(101) Ag1 Y4 surface (I4/mmm, #139), 10.4 Å film by SevenNet-l3i5 (machine-learned potential) => surface energy γ 0.72 J/m2
(010) Ge4 Si1 Sn1 surface (Cm, #8), 4.1 Å film, hydrogen-capped by PBEsol => excess energy per unit surface area vs. the bulk and free H2 molecules 0.298 J/m2
(111) Br6 Rb2 Zr1 surface (Fm-3m, #225), 18.4 Å film by SevenNet-0 (machine-learned potential) => surface energy γ 0.02 J/m2
Co2 N1, (100) thin film, about 8 Å thick by HSE06 => density of states N(E) averaged over approximately E_F ± 0.2 eV 0.296 states/eV per atom
(100) Cs1 Ga1 H4 surface (Pnma, #62), 4.9 Å film by PBEsol => ionization potential 6.24 eV
Cr1 Ge1 Ta1 (P-62m, #189) by r2SCAN => volume 14.4 Å³/atom
Al1 La1 Pb2 (P-3m1, #164) by HSE06 => density of states N(E) averaged over approximately E_F ± 0.4 eV 0.400 states/eV per atom, highest zone-center phonon frequency of the computed cell 224.1 cm^-1
ordered Sn0.5Ge0.5Bi2Te4 (Cm, #8), two-dimensional crystal, 2 layers by LDA (remark: doubtful) => vacuum work function 5.37 eV
(110) Fe2 Mn1 Ni1 surface (P4mm, #99), 3.4 Å film by HSE06 => net magnetic moment μ 2.81 Bohr magnetons per atom
TaNb2Co9, (0001) film, about 12 Å thick (on the ordered crystal's own axes), with Al for the outermost Co by PBEsol => net magnetic moment μ 0.09 Bohr magnetons per atom
4H-SnS2 (P63mc) by HSE06 => calculated largest eigenvalue gap in the neighborhood of the Fermi level 2.155 eV, calculated HOMO-LUMO gap 2.155 eV; vs measured: band gap = 2.22 eV (4-layer polytype, optical absorption)
Ba1 In5 Pt1 (P4/mmm, #123), neutral platinum-site vacancy (V_Pt), 28-atom cell by HSE06 => density of states N(E) averaged over approximately E_F ± 0.4 eV 0.349 states/eV per atom
Hg1 Mg5 O6 (C2/m, #12) by HSE06+D3(BJ) => calculated electronic band gap 3.07 eV
(100) Ba1 Pd2 Sr2 surface (Cmc21, #36), 8.9 Å film by HSE06 => vacuum work function 2.49 eV
Ge1 S5 Sr4 (I4, #79), indium-on-strontium substitution (In_Sr), 1 in 16 by HSE06 (remark: doubtful: the cells may differ in a second way, such as a distortion that only some of them made, so their differences needn't come from the stated change) => calculated largest eigenvalue gap in the neighborhood of the Fermi level 1.063 eV, calculated HOMO-LUMO gap 1.063 eV
Hf2Mo3Ge4 (P21/c) by HSE06 => density of states N(E) averaged over approximately E_F ± 0.4 eV 0.486 states/eV per atom
Hf1 Ni1 Si2 (P4/nmm, #129) by HSE06 => density of states N(E) averaged over approximately E_F ± 0.4 eV 0.430 states/eV per atom
Sc2TaC2 (C2/c) by PET-OMat-S (machine-learned potential) => ΔH_f -0.63 eV/atom
Mo7 Nb9 (Pm-3m, #221), vanadium-on-niobium substitution (next to 7 Mo and 1 Nb), 1 in 18 by HSE06 => density of states N(E) averaged over approximately E_F ± 0.4 eV 0.641 states/eV per atom
Mg1 O2 Sn1 (Pmm2, #25), two-dimensional crystal, 2 layers by HISS (remark: doubtful) => EA 1.75 eV
AgIn2AsSe2 (I-4m2), (100) surface, 8.5 Å film by PBEsol => surface energy γ 0.42 J/m2
(110) CsCl-type LaAg surface, 8.0 Å film by MS0 => calculated electronic band gap 0.00 eV; vs measured: bulk LaAg (Pm-3m): band gap = 0 eV (a metal, no gap)
CsGaSe2 (C2/c), (100) surface, 10.5 Å film by vdW-DF3-opt2 => ionization potential 4.91 eV
Hf1 O1 Zr1 (P3m1, #156) by vdW-DF2 => density of states N(E) averaged over approximately E_F ± 0.2 eV 0.265 states/eV per atom, Fermi velocity averaged over the Fermi surface 5.821 10⁵ m/s
RhPdBi4 (P4/mmm) by PBEsol => ΔH_f -0.22 eV/atom
Al9 Cu4 Pt2 (R3, #146), neutral aluminum-site vacancy (V_Al) (site 4 of 5), 30-atom cell by r2SCAN+D3(BJ) => density of states N(E) averaged over approximately E_F ± 0.4 eV 0.194 states/eV per atom
zinc-blende Si0.5Ge0.5, lithium-on-silicon substitution (Li_Si), 1 in 27 by HSE12s (remark: doubtful) => total spin moment per cell 3 μB
Hf1 N6 Nb2 Ta3 (P3m1, #156), neutral niobium-site vacancy (V_Nb) (site 1 of 2), 48-atom cell, from the pure elements by PET-MAD-S 1.6 (machine-learned potential) => defect formation energy 1.52 eV
ordered In0.875Al0.125P0.875As0.125 (Pm, #6), neutral indium-site vacancy (V_In) (site 4 of 7), 32-atom cell by MVS (remark: doubtful: the moment doesn't fit the electron count, so bands are partly filled on this k-mesh) => calculated largest eigenvalue gap in the neighborhood of the Fermi level 1.174 eV, calculated HOMO-LUMO gap 0.000 eV
As1 S2 Y3 (Immm, #71), neutral sulfur-site vacancy (V_S), 30-atom cell, from the pure elements by PET-MAD-S 1.6 (machine-learned potential) => defect formation energy 4.50 eV
Cl3 K1 Mn1 (P21/m, #11), neutral potassium-site vacancy (V_K), 30-atom cell by r2SCAN (remark: not the ground state) => mean radial displacement of the defect's first coordination shell (positive outward) 0.166 Å, largest atomic shift in the host crystal 0.501 Å
(11-20) Ni3 Si4 Ti2 surface (P-3m1, #164), 5.7 Å film by HSE06 => vacuum work function 4.45 eV